Q: What does r2SCAN give for PdAl4Si [R-3m]?
A: The phonon-limited basal-plane resistivity at room temperature is 11.76 μΩ·cm, the phonon resistivity ρ<sub>ph</sub> parallel to c at room temperature is 30.17 μΩ·cm, the electron-phonon coupling constant λ is 0.493 and the mean free path of electrons at room temperature is 9.484 nm.

Q: What does PBEsol give for TaIrPdNi [I-4m2]?
A: The lowest Γ-point phonon frequency excluding acoustic modes (imaginary reported as negative) is 126.9 1/cm.

Q: What does PBEsol give for TiVP [Pmmn]?
A: The lattice parameter a is 3.335 angstrom, the unit-cell edge length b is 3.581 angstrom, the unit-cell parameter c is 6.652 angstrom, the volumetric mass density is 5.425 g/cc and the average nearest-neighbor distance is 2.465 angstrom.

Task: estimate the PBEsol result for FrGaO2 [I-42d] (on the lattice of FrInO2).
Answer: average nearest-neighbor distance 2.319 angstrom and mean distance between the gallium site and the 4 closest atoms 1.912 angstrom

Task: estimate the PBEsol result for LuPdSi [P63/mmc] (remark: doubtful).
Answer: electronic DOS in a window of about ±0.2 eV centered on the Fermi energy 0.561 states/eV per atom

Q: What does PBEsol give for rhombohedral perovskite BiAlO<sub>3</sub> (+6.75% shear strain between [1-100] and [11-20])?
A: The lowest Γ-point phonon frequency excluding acoustic modes (imaginary reported as negative) is 76.58 1/cm, the relative permittivity ε<sub>r</sub> (electronic contribution, averaged over directions) is 6.234 and the n<sub>avg</sub> (long-wavelength limit, mean over directions) is 2.497.

Task: estimate the HSE06 result for Cu<sub>2</sub>HgSiSe<sub>2</sub>Te<sub>2</sub> [Fmm2].
Answer: calculated E<sub>gap</sub> 0.74 eV

Q: What does r2SCAN+D3(BJ) give for ZrS<sub>2</sub> [R-3m] (-1.5% biaxial strain in the (0001) plane)?
A: The calculated direct band gap is 1.952 eV.

Q: What does LDA give for VRu2Si [P4/mmm]?
A: The cell volume per atom is 12.4 A^3/atom.

Task: estimate the LDA result for CaScCu<sub>2</sub>Pb<sub>2</sub> [P-3m1].
Answer: ΔH<sub>f</sub> -0.41 eV per atom

Q: What does HSE06 give for B<sub>3</sub>N<sub>2</sub>P [I-4m2]?
A: The calculated E<sub>gap</sub> is 2.29 eV.

Q: What does vdW-DF3-opt1 give for NbS2 [P63/mmc]?
A: The electronic DOS in a window of about ±0.4 eV centered on the Fermi energy is 0.596 states/eV per atom.

Task: estimate the HSE06 result for Ir2Si3 [P63/mmc].
Answer: lowest Γ-point phonon frequency excluding acoustic modes (imaginary reported as negative) 65.69 1/cm

Task: estimate the r2SCAN result for LiBeP [P-6m2].
Answer: cell volume per atom 14.8 A^3/atom
As measured, LiBeP (P4/nmm) has a volume of 13.15 Å³/atom (diffraction).

Q: What does HSE06 give for ordered Mg<sub>0.5</sub>Hg<sub>0.5</sub>S [C2/m] (on the lattice of MgHgSe2)?
A: The calculated direct band gap is 2.763 eV.

Task: estimate the WC result for InAu<sub>2</sub>Sb [Pm].
Answer: electronic DOS in a window of about ±0.2 eV centered on the Fermi energy 0.404 states/eV per atom and average Fermi velocity 8.967 10⁵ m/s